Simulation summary

Compound & Symmetry & Functional & net spin moment [μB per atom] & observed \\
\hline
CoPd3 & P4/mmm & DFT-r2SCAN & 0.77 & CoPd3 (alloy, Fm-3m): saturation moment per atom = 0.85 μB (magnetic induction) \\
CoCuAl & #156 & PBE+D2 & 0.41 & - \\